First-principles data

We ran SevenNet-0 (machine-learned potential) on Pd2NiPtGe4 [Pm] and found that its bulk elastic modulus is 124 GPa.

When Se1 Te1 W1 [No. 187] is calculated with r2SCAN+D3(BJ), the bulk elastic modulus is 48 GPa.

When Li1 Nb2 O6 Rb1 [No. 146] is calculated with MACE-MPA-0 (machine-learned potential), the bulk elastic modulus is 43 GPa.

When Au3 Cd1 Sn1 [No. 156] is calculated with LDA, the bulk elastic modulus is 128 GPa.

When rhombohedral Sb₂Se₃ is calculated with optB88-vdW, the bulk elastic modulus is 40 GPa. Measurements on Sb2Se3 (Pnma) find a bulk modulus of 30 GPa (powder, pressure-volume equation of state).

When chalcopyrite LiGaTe₂ is calculated with PET-OMat-S (machine-learned potential), the bulk elastic modulus is 27 GPa.

When Au [Fm-3m] is calculated with GGA-PBEsol, the bulk elastic modulus is 174 GPa. Measurements on it find a bulk modulus of 167 GPa (fcc, ultrasonic).

We ran SevenNet-0 (machine-learned potential) on Ag3 Ni3 Sn2 [No. 99] and found that its bulk elastic modulus is 97 GPa.